First-principles data

Formula  Space group  System  Method  Remark  Result  measured
triclinic C<sub>6</sub>H<sub>2</sub>B<sub>2</sub>Cl<sub>2</sub>O<sub>4</sub>  P-1  at 4 gigapascals  r2SCAN+D4  -  computed smallest direct gap 3.602 eV  -
tetragonal Sr<sub>2</sub>Ca<sub>2</sub>SbBiSe  I4mm  -  GGA-PBEsol  -  computed smallest direct gap 0.717 eV  -
tetragonal lithium cyanamide  I4/mmm  -  HSE06@PBE  -  computed smallest direct gap 4.828 eV  -
Cd6S5Te  R3  -  evGW0@r2SCAN  -  computed smallest direct gap 2.017 eV  -
tetragonal Sr<sub>2</sub>OTe  P4/nmm  at 8 gigapascals  B3LYP  -  computed smallest direct gap 3.034 eV; median energy of the optical transitions 7.492 eV  -
orthorhombic Al<sub>8</sub>P<sub>7</sub>As  Fmm2  same cell size and shape as Ga<sub>8</sub>P<sub>7</sub>As  r²SCAN  -  computed smallest direct gap 1.854 eV  -
trigonal TiAs<sub>2</sub>O<sub>6</sub>F<sub>2</sub>  P-3m1  -  rev-vdW-DF2  -  computed smallest direct gap 2.318 eV  -
rhombohedral PbZrN<sub>2</sub>  R-3m  -  HSE  -  computed smallest direct gap 1.762 eV  -
SiN2  Pa-3  -2.4% uniaxial strain along [001]  HSE12  -  computed smallest direct gap 7.843 eV  -
rhombohedral Zr<sub>2</sub>PtNiSi<sub>2</sub>  R3m  -  DFT-LDA  -  computed smallest direct gap 1.191 eV  -
monoclinic SnBi<sub>4</sub>S<sub>7</sub>  Cm  -  GGA-PBEsol  -  computed smallest direct gap 0.332 eV  -
trigonal bismuth sulfochloride  P3m1  -  TASK  -  computed smallest direct gap 2.686 eV  BiSCl (Pnma): band gap 1.89 eV (experimental value quoted from Springer Materials)
hexagonal lead telluride  P6<sub>3</sub>/mmc  -  PBE0  -  computed smallest direct gap 2.201 eV  PbTe (rocksalt, Fm-3m): smallest direct gap 0.32 eV (300 K, direct)
monoclinic TiSi<sub>2</sub>O<sub>6</sub>  C2  -  PBE0  -  computed smallest direct gap 6.990 eV  -
InAl5SbAs5  P3m1  -  HSE  -  computed smallest direct gap 1.280 eV; hole mass (harmonic mean over directions) 0.277 m_e  -
monoclinic Cu<sub>4</sub>ZrSnS<sub>6</sub>  Cm  -  evGW0@r2SCAN  -  computed smallest direct gap 0.527 eV  -
tetragonal Li<sub>2</sub>TlNbO<sub>4</sub>  I-42m  -  DD-r2SCANH  -  computed smallest direct gap 5.264 eV  -
monoclinic C<sub>16</sub>H<sub>10</sub>ZnN<sub>4</sub>S<sub>4</sub>  C2  -  HSE06+D3(BJ)  -  computed smallest direct gap 3.672 eV  -
chalcopyrite magnesium silicon phosphide  -  ε_[110] = -4.5%, uniaxial  HSE  -  computed smallest direct gap 2.115 eV; hole mass (harmonic mean over directions) 0.439 m_e; energy relative to the unstrained cell 12.46 meV/atom; uniaxial stress, positive in tension -4.303 GPa  unstrained MgSiP2 (chalcopyrite, I-42d): band gap 2.03 eV (298 K, pseudodirect, E perpendicular to c, photoconductivity)
rhombohedral Ga<sub>8</sub>As<sub>7</sub>Sb  R3  same cell size and shape as In<sub>8</sub>As<sub>7</sub>Sb  r2SCANh  doubtful: the k-points may have missed a band edge, or a crossing of bands  computed smallest direct gap 0.441 eV  -
vacancy-ordered double perovskite rubidium hexachloroplatinate  -  +1% biaxial strain in (001), no Poisson relaxation  GW (G0W0@HSE06)  -  computed smallest direct gap 4.860 eV  -
monoclinic BaSrZr<sub>3</sub>O<sub>8</sub>  Cm  -  mTASK  -  computed smallest direct gap 5.758 eV  -
monoclinic K<sub>4</sub>NiPdSe<sub>4</sub>  C2/m  same cell size and shape as K<sub>4</sub>NiPdTe<sub>4</sub>  GW (G0W0@r2SCAN)  -  computed smallest direct gap 1.339 eV  -
trigonal ScGe<sub>2</sub>SbTe<sub>5</sub>  P3m1  at 2 gigapascals  r2SCAN0  doubtful  computed smallest direct gap 1.046 eV  -
monoclinic In<sub>5</sub>Ga<sub>3</sub>P<sub>4</sub>As<sub>4</sub>  Cm  -  B3LYP  -  computed smallest direct gap 1.324 eV  -
trigonal Ca<sub>2</sub>TeF<sub>2</sub>  P-3m1  -  HSE  -  computed smallest direct gap 2.449 eV; shear modulus (Hill average) 24.93 GPa; Young's modulus (Hill average) 64.06 GPa; elastic constant C11 67.72 GPa; elastic constant C12 30.11 GPa; elastic constant C13 38.22 GPa  -
monoclinic RbKCuAs  P2<sub>1</sub>/m  -  CAM-B3LYP  -  computed smallest direct gap 4.250 eV  -
orthorhombic CuInSnSe<sub>4</sub>  Imma  -  HSE  -  computed smallest direct gap 0.797 eV  -
tetragonal potassium hexabromostannate  I4/m  -  HSE  -  computed smallest direct gap 2.889 eV; median energy of the optical transitions 9.023 eV  -
stannite Cu<sub>2</sub>CdSiTe<sub>4</sub>  I-42m  -1.5% equibiaxial strain in (100)  r²SCAN  -  computed smallest direct gap 0.722 eV  -
tetragonal BaMgO<sub>2</sub>  P4/mmm  -  r2SCAN+rVV10  -  computed smallest direct gap 1.349 eV  -
orthorhombic BaCaTi<sub>2</sub>O<sub>6</sub>  Pmm2  same cell size and shape as BaSrTi<sub>2</sub>O<sub>6</sub>  HSE12  -  computed smallest direct gap 4.468 eV  -